Calculated properties

formula, space group, system, functional, volume [Å³/atom], experiment
2H-WSe2, -, -1% biaxial strain in the (0001) plane, PBE+D3(BJ), 19.6, unstrained WSe2 (P63/mmc): volume 20.26 Å³/atom (diffraction)
Er3FeGe3, Cmcm, -, GGA-PBE, 20.4, -
tetra-auricupride (AuCu), -, -, PET-OMat-S (machine-learned potential), 14.9, volume 14.39 Å³/atom (diffraction)
AuInSn2, P-3m1, -, r2SCAN+SOC, 26.2, -